Benchmark for MgGa2Se4 (R-3m)

Lattice constant c. Calculations give 38.55 Å with r2SCAN+D3(BJ) and 38.95 Å with HSE06+D3. In the lab it is 38.893 Å.

Lattice constant a. Calculations give 3.886 Å with HSE06+D3 and 3.881 Å with r2SCAN+D3(BJ). In the lab it is 3.95 Å.

Band gap. Calculations give 1.31 eV with HSE06+D3(BJ), 0.79 eV with r2SCAN+rVV10, 0.83 eV with r2SCAN+D3(BJ), 1.65 eV with M06-SX, 0.15 eV with rev-vdW-DF2, 1.75 eV with mTASK, 0.00 eV with rVV10, 1.26 eV with HSE and 1.37 eV with HSE06+D3. Measurements give 2.2 eV (290 K, optical absorption).